First-principles data

compound & symmetry & case & experiment & functional & remark & result \\
\hline
Mo12PtGe3 & Pmmm, no. 47 & neutral vacant molybdenum site (site 3 of 5), simulation box of 32 atoms & - & optB88-vdW & - & D(E) averaged from about 0.4 eV below to about 0.4 eV above EF 0.689 states/eV per atom \\
SrCaO2 & I41/amd, no. 141 & - & - & DFT (PBEsol) & - & single-crystal elastic constant C44 62.94 GPa; Poisson's ratio (Voigt–Reuss–Hill average) 0.232; polycrystalline longitudinal sound velocity 6.675 km/s; transverse acoustic velocity vT in polycrystalline form 3.942 km/s; Debye temperature derived from elastic moduli 523.7 K \\
SrVO3 & R-3m & - & SrVO3 (Pm-3m): volume 11.35 Å³/atom (diffraction) & r2SCAN meta-GGA & doubtful: the cells may be in different spin or electronic states, so their differences needn't come from the stated change & volume 11.2 Å³/atom \\
Ir2Pt & Cmcm, no. 63 & (001)-oriented surface, 9.6 Å slab & - & HSE12s & - & calculated band-gap energy 0.00 eV \\
MgZrSb2 & P-3m1, no. 164 & silver substitutional on magnesium, 1-in-9 replacement & - & r2SCAN+SOC & - & substitution energy E_sub 1.11 eV \\
Nb5Mo & P4/mmm, no. 123 & (110)-oriented surface, 9.2 Å slab & - & HSE06 hybrid DFT & - & D(E) averaged from about 0.2 eV below to about 0.2 eV above EF 0.795 states/eV per atom \\
La8SnBi4Te3 & R-3m, no. 166 & indium substitutional on bismuth (site 1 of 2), 1-in-8 replacement & - & DFT-LDA & doubtful: it includes the strain energy of another functional's geometry & substitution energy E_sub 1.55 eV \\
Mg3Ga2Si3N8 & P-4 & Ni substituting for Ga (site 1 of 2), 1 in 4 & - & N12 & doubtful: it includes the strain energy of another functional's geometry & substitution energy E_sub 3.56 eV \\
Co2Pt2Ni3 & C2/m, no. 12 & (100)-oriented surface, 12.0 Å slab & - & BEEF-vdW & - & D(E) averaged from about 0.2 eV below to about 0.2 eV above EF 1.150 states/eV per atom; spin polarization near EF -77.23 %; maximum spin magnetic moment on a single atom 1.946 Bohr magnetons \\
hexagonal PtSn & - & zinc substitutional on tin, 1-in-24 replacement & - & r2SCAN+SOC & - & D(E) averaged from about 0.4 eV below to about 0.4 eV above EF 0.341 states/eV per atom \\
WSeTe & Pmmn, no. 59 & nanosheet, layer number N = 1 & - & HISS & - & calculated band-gap energy 1.70 eV \\
Ba2AgCu & R3m, no. 160 & - & - & DFT (PBEsol) & - & softest optical mode frequency at q = 0 (negative if unstable) 48.45 cm^-1 \\
CuCd2InS4 & I-42m & - & - & DFT (PBEsol) & - & single-crystal elastic constant C44 31.19 GPa; Poisson's ratio (Voigt–Reuss–Hill average) 0.358; polycrystalline longitudinal sound velocity 4.474 km/s; transverse acoustic velocity vT in polycrystalline form 2.102 km/s; Debye temperature derived from elastic moduli 249.0 K \\
K4BiSb3S4Se4 & Cm, no. 8 & - & - & DFT (PBEsol) & - & ρ 4.479 g cm⁻³; mean nearest-neighbour (NN) spacing 2.882 Å; lattice parameter a 14.20 Å; b lattice parameter 8.198 Å; c lattice constant 8.857 Å; lattice angle β of the conventional cell 122.3 deg \\
Hf2MnB2 & P4/mbm & Mo substituting for Mn, 1 in 6 & - & HSE06 hybrid DFT & - & substitution energy E_sub -0.97 eV \\
HfTa6Mo2 & C2/m, no. 12 & - & - & DFT (PBEsol) & - & E_form -0.07 eV per atom \\